{"compound": "tritin tetranitride", "space_group": "P31c", "system": "carbon substitutional on nitrogen (site 4 of 4), substituted fraction x = 1/16", "method": "DFT (PBEsol)", "net μ_spin per cell [μB]": 1, "maximum local spin moment [μB]": 0.390}
{"compound": "alpha-tungsten silicide", "system": "ε_biaxial = +2%, strain plane (001)", "method": "DFT (PBEsol)", "a-axis length [Å]": 3.266, "unit cell dimension c [Å]": 7.769, "measured": "unstrained WSi2 (MoSi2 type, I4/mmm): a = 3.212, c = 7.835 Å"}
{"compound": "CdI2-type FeBr2", "space_group": "P-3m1", "system": "sheet, 2 layers", "method": "DFT (PBE)", "N(E) within ~0.2 eV of E_F [states/eV per atom]": 0.865, "spin polarisation near the Fermi level [%]": -100, "maximum local spin moment [μB]": 3.383}
{"compound": "MgZnSi2N4", "space_group": "P21", "system": "oxygen substitutional on nitrogen (site 2 of 4), substituted fraction x = 1/16", "method": "DFT (PBE)", "substitutional energy [eV]": -0.1}
{"compound": "ScInAl2S6", "space_group": "R3", "method": "DFT-LDA", "calculated maximum gap around the Fermi energy [eV]": 1.805, "calculated energy gap between occupied and unoccupied states [eV]": 1.805}
{"compound": "Ga2AlInO6", "space_group": "Cm", "method": "MACE-MPA-0 (machine-learned potential)", "Voigt–Reuss–Hill shear modulus [GPa]": 64.21, "VRH Young's modulus [GPa]": 167.3, "highest Γ-point phonon frequency of the simulation cell [cm-1]": 739.7, "mixing enthalpy with respect to Cm GaAlO3 and Cm GaInO3 [meV per atom]": -19.79, "ν (Hill average)": 0.302, "speed of sound (longitudinal, polycrystalline) [km/s]": 6.478}
{"compound": "ScInN2", "space_group": "C2/m", "method": "LDA (VWN)", "calculated energy band gap [eV]": 1.7}
{"compound": "LiGe", "space_group": "I41/amd", "method": "DFT (PBE)", "N(E) within ~0.4 eV of E_F [states/eV per atom]": 0.221}
{"compound": "antifluorite dimagnesium plumbide", "method": "DFT (PBE)", "a-axis length [Å]": 6.926, "theoretical density [g/cm³]": 5.115, "nearest-neighbor distance averaged over all atoms [Å]": 2.999, "shortest nearest-neighbor distance [Å]": 2.999, "measured": "a = 6.82 Å (fluorite type (C1)), density 5.1 g/cm³ (antifluorite)"}
{"compound": "Ca3AuN", "space_group": "Pm-3m", "system": "carbon substitutional on nitrogen, dopant: C, 14.3%", "method": "AM05", "N(E) within ~0.4 eV of E_F [states/eV per atom]": 0.530}
{"compound": "SnBiSbTe4", "system": "neutral antimony monovacancy in a sheet, 28-atom supercell", "method": "DFT (PBE)", "z_max − z_min of the atomic positions [Å]": 11.27, "mean outward displacement of first-shell atoms from the defect site [Å]": 0.040, "maximum host-atom displacement [Å]": 0.186}
{"compound": "ordered ZnS0.5Se0.5", "space_group": "P-4m2", "system": "neutral antisite selenium on the sulfur sublattice, (001) biaxial strain ε = +3%, 32-atom cell, relative to the pure elements", "method": "DFT-LDA", "remark": "doubtful: it includes the strain energy of another functional's geometry", "defect formation energy [eV]": 0.2}
{"compound": "MnCo", "space_group": "P-6m2", "system": "(11-20) surface, 6.1 Å film", "method": "DFT (PBEsol)", "remark": "doubtful", "workfunction [eV]": 4.5}
{"compound": "chalcopyrite GaP0.5As0.5(110) surface", "space_group": "I-42d", "system": "17.7 Å slab", "method": "DFT (PBEsol)", "ionisation energy [eV]": 5.1}
{"compound": "ZrTa5C6", "space_group": "C2/m", "system": "(100) surface, 14.4 Å film", "method": "DFT (PBE)", "N(E) within ~0.2 eV of E_F [states/eV per atom]": 0.387}
{"compound": "BaSrBiCl", "space_group": "P4/mmm", "method": "PET-OMat-S (machine-learned potential)", "cell volume per atom [Å3/atom]": 39}
{"compound": "InScTe3", "space_group": "Cm", "method": "DFT-LDA", "cell volume per atom [Å3/atom]": 29}
{"compound": "bismuth thioiodide(010) surface", "space_group": "Pnma", "system": "8.3 Å slab", "method": "HSE06@PBE", "calculated energy band gap [eV]": 2.9, "measured": "bulk BiSI (Pnma): band gap 1.59 eV"}
{"compound": "Ta2W3Ge2Si8", "space_group": "Fmm2", "system": "gallium substitutional on germanium, dopant: Ga, 25%", "method": "r2SCAN meta-GGA", "a-axis length [Å]": 4.606, "b-axis lattice constant [Å]": 23.01, "unit cell dimension c [Å]": 8.016, "average distance from the dopant site to its 10 nearest neighbors [Å]": 2.673, "volume change per atom [%]": 0.083}
{"compound": "NiCoB2", "space_group": "P21/m", "system": "(001) surface, 16.0 Å film", "method": "r²SCAN+rVV10", "calculated energy band gap [eV]": 0.0}
{"compound": "TaNb2CN2", "space_group": "Immm", "system": "hafnium substitutional on niobium, dopant: Hf, 10%", "method": "DFT (PBE)", "a-axis length [Å]": 3.145, "b-axis lattice constant [Å]": 4.445, "unit cell dimension c [Å]": 9.485, "average distance from the dopant site to its 6 nearest neighbors [Å]": 2.225, "volume change per atom [%]": 0.670}
{"compound": "Mn3Pt(0001) surface", "space_group": "P63/mmc", "system": "8.0 Å slab", "method": "revPBE", "remark": "doubtful", "calculated energy band gap [eV]": 0.0, "measured": "bulk Mn3Pt (cubic L1_2, Pm-3m): band gap 0 eV (metallic, no gap)"}
{"compound": "beta-manganese(IV) oxide", "method": "PW91", "remark": "not the ground state; doubtful", "N(E) within ~0.2 eV of E_F [states/eV per atom]": 0.161, "spin polarisation near the Fermi level [%]": 95.98}
{"compound": "tiemannite (mercury(II) selenide)", "system": "aluminum substitutional on mercury, dopant: Al, 3.7%", "method": "DFT (PBEsol)", "a-axis length [Å]": 6.128, "average distance from the dopant site to its 4 nearest neighbors [Å]": 2.447, "volume change per atom [%]": -0.282}
{"compound": "Ca2PtZn", "space_group": "Amm2", "method": "DFT (PBE)", "a-axis length [Å]": 4.351, "b-axis lattice constant [Å]": 4.228, "unit cell dimension c [Å]": 10.81, "theoretical density [g/cm³]": 5.690, "nearest-neighbor distance averaged over all atoms [Å]": 2.823, "shortest nearest-neighbor distance [Å]": 2.575}
{"compound": "PtHg2", "space_group": "P4/mmm", "system": "silver substitutional on platinum, substituted fraction x = 1/8", "method": "PET-OMat-S (machine-learned potential)", "substitutional energy [eV]": 0.5}
{"compound": "InGa3Se4", "space_group": "Cm", "system": "sheet, 2 layers", "method": "HSE06@PBE", "calculated energy band gap [eV]": 1.9}
{"compound": "MgAg2", "space_group": "Immm", "method": "PET-OMAD-S (machine-learned potential)", "ΔE_f [eV per atom]": -0.2}
{"compound": "stishovite (silicon(IV) oxide)", "space_group": "P42/mnm", "system": "neutral interstitial oxygen, 24-atom supercell", "method": "PBE0@PBE", "calculated maximum gap around the Fermi energy [eV]": 7.953, "calculated energy gap between occupied and unoccupied states [eV]": 7.953, "measured": "undoped SiO2 (P42/mnm): optical gap 8.75 eV (single crystal, 290 K, optical absorption threshold)"}
{"compound": "ordered Ga0.4Al0.6As(11-20) surface", "space_group": "Cm", "system": "8.0 Å slab", "method": "HSE06 hybrid DFT", "calculated energy band gap [eV]": 1.8}
{"compound": "HfWN2", "space_group": "P-3m1", "system": "(10-10) surface, 7.6 Å film", "method": "DFT (PBE)", "N(E) within ~0.2 eV of E_F [states/eV per atom]": 0.281}
{"compound": "Ag3Cu3N2", "space_group": "P-4m2", "system": "cadmium substitutional on silver (site 2 of 2), substituted fraction x = 1/12", "method": "DFT (PBE)", "a-axis length [Å]": 4.095, "unit cell dimension c [Å]": 8.299, "average distance from the dopant site to its 2 nearest neighbors [Å]": 2.396, "volume change per atom [%]": 1.806}